chalcopyrite CuGaS2 (I-42d, #122), Rh(Ga) center, sublattice concentration 1/8 by hybrid DFT (HSE06) (remark: doubtful: it includes the strain energy of another functional's geometry) → ΔE_sub 2.81 eV
orthorhombic Hf2 Mo1 Si2 Ta1 (Pmc2_1, #26), (110) face, thickness t = 9.7 Å by hybrid DFT (HSE06) (remark: doubtful: it includes the strain energy of another functional's geometry) → surface energy per unit area 3.09 J/m2
monoclinic Ir1 O4 Y1 (P2_1/c, #14), P(O) center (site 1 of 4), sublattice concentration 1/32 by DFT-PBEsol → DOS within ~0.4 eV of EF 0.531 states/eV per atom
tetragonal Al1 Ta2 (I4/mcm, #140), (101) face, thickness t = 13.9 Å by DFT-PBEsol → DOS within ~0.2 eV of EF 0.788 states/eV per atom
cubic Co2 Ga1 Ir1 (F-43m, #216), (110) face, thickness t = 8.2 Å by HSE12s → calculated band-gap energy 0.00 eV
tetragonal Al2 S1 Si1 (I-42d, #122) by DFT (LDA) → average volume per atom 21.1 Å3/atom
tetragonal Ca2 Mg1 Pt4 Sn3 (P-4m2, #115), Sn(Pt)⁰ center (site 2 of 3), pure-element reservoirs, 30-atom supercell by DFT (r2SCAN) → E_f 1.40 eV
Ti4TaN4 (I4/m), neutral N vacancy, 36-atom cell, from the pure elements by DFT-PBEsol → E_f 3.54 eV
tetragonal Ag8 Rh1 (I4/mmm, #139) by MACE-MPA-0 (machine-learned potential) → bulk modulus K 94 GPa
Cs2TlH3F6 (C2/m) by WC (remark: doubtful) → electron effective mass m* 1.79 m0
LaY4Au5, (110) film, about 10 Å thick by hybrid DFT (HSE06) (remark: doubtful) → DOS within ~0.2 eV of EF 0.732 states/eV per atom
tetragonal Mo1 Nb1 Pt14 (P4/mmm, #123), V(Pt)⁰ center (site 1 of 5), pure-element reservoirs, 32-atom supercell by r2SCAN+SOC (remark: doubtful: it includes the strain energy of another functional's geometry) → E_f 0.88 eV
RuCo3Si4 (P4/mmm), neutral Si vacancy, 32-atom cell by DFT-PBEsol → DOS within ~0.4 eV of EF 0.575 states/eV per atom, spin polarization near EF -3.74 %, net μ_spin per cell 3.532 μB, largest atomic spin magnetic moment 0.508 μB
Bi2Sb2S3Te3 (Pm) by TASK → hole effective mass mh* harmonically averaged over directions 0.235 m0
tetragonal Al2 Hg1 Po4 (I-4, #82), Te(Po) center, sublattice concentration 1/20 by hybrid DFT (HSE06) (remark: doubtful: it includes the strain energy of another functional's geometry) → ΔE_sub -0.33 eV
tetragonal Ag3 Ti4 (I4/mmm, #139), (110) face, thickness t = 4.1 Å by r2SCAN+rVV10 → surface energy per unit area 1.97 J/m2
hexagonal As1 Rh1 Sr1 (P6_3/mmc, #194), Sr(i)⁰ center, pure-element reservoirs, 24-atom supercell by SCAN (remark: doubtful: it includes the strain energy of another functional's geometry) → E_f 3.06 eV
tetragonal Cs3 O4 Ta1 (I-42m, #121), (100) face, thickness t = 9.2 Å by hybrid DFT (HSE06) → mean distance to the closest neighbouring atom 2.200 Å, z_max − z_min of the slab's atomic positions 8.163 Å, shortest interatomic distance d_min 1.842 Å
tetragonal ordered Mo0.5W0.5O3 (P4mm, #99) by WC → average volume per atom 14.0 Å3/atom
tetragonal Be1 Ge1 Hg1 Se4 (I-4, #82), Al(Ge) center, sublattice concentration 1/5 by PET-OMat-S (machine-learned potential) → ΔE_sub -0.98 eV
trigonal Ge1 S2 Sc3 (P-3m1, #164) by r2SCAN+SOC (remark: doubtful: it includes the strain energy of another functional's geometry) → formation energy -1.75 eV/atom
trigonal C3 Si2 Ta1 (P3m1, #156) by DFT (LDA) (remark: doubtful: it includes the strain energy of another functional's geometry) → formation energy 0.49 eV/atom
triclinic Cu3 Mg1 Zn9 (P-1, #2), V(Cu)⁰ center (next to 2 Cu and 8 Zn), 26-atom supercell by HSEsol → DOS within ~0.4 eV of EF 0.211 states/eV per atom
monoclinic Fe1 Li1 O6 Sn2 (C2/c, #15) by LDA+U (remark: not the ground state) → magnetization M 0.50 μB/atom
ScAlN2 (P4mm), Ca substituting for Sc (site 1 of 3), 1 in 12 by PET-MAD-S 1.6+D3(BJ) (machine-learned potential) → ΔE_sub 4.08 eV
trigonal Cr1 Rb1 Se2 (P-3m1, #164) by hybrid DFT (HSE06) → calculated largest spacing between adjacent energy levels near the Fermi level 1.659 eV, calculated HOMO-LUMO energy gap ΔEHL 1.659 eV, largest atomic spin magnetic moment 3.247 μB
Hf2ZrTaS8 (C2/m), neutral Zr-on-Hf antisite, 36-atom cell by vdW-DF-cx → DOS within ~0.4 eV of EF 0.308 states/eV per atom
tetragonal Bi2 In9 Sn1 (P4/mmm, #123), Sn(Bi)⁰ center, pure-element reservoirs, 24-atom supercell by DFT-PBEsol (remark: doubtful) → E_f -0.05 eV
orthorhombic C1 Ga1 Nb3 (Cmcm, #63) by DFT (r2SCAN) → lattice parameter along the a axis 3.290 Å, lattice parameter b 10.73 Å, lattice parameter c 8.419 Å, mass per unit volume 8.059 g/cm3, mean distance to the closest neighbouring atom 2.284 Å, average distance from Ga to its 8 nearest neighbors 2.714 Å
Cl2 O4 Sr1, two-dimensional crystal by DFT-PBEsol → valence band maximum below the vacuum level 4.76 eV
rhombohedral ordered PbSnS1.5Se0.5 (R-3m, #166) by HISS → calculated lowest direct bandgap 0.365 eV
orthorhombic BaSi2, Na(Si) center (site 2 of 3), sublattice concentration 1/16 by hybrid DFT (HSE06) → calculated largest spacing between adjacent energy levels near the Fermi level 0.350 eV, calculated HOMO-LUMO energy gap ΔEHL 0.350 eV, net μ_spin per cell 1 μB, largest atomic spin magnetic moment 0.160 μB; vs observed: undoped BaSi2 (Pnma): band gap = 1.24 eV (diffuse reflectance)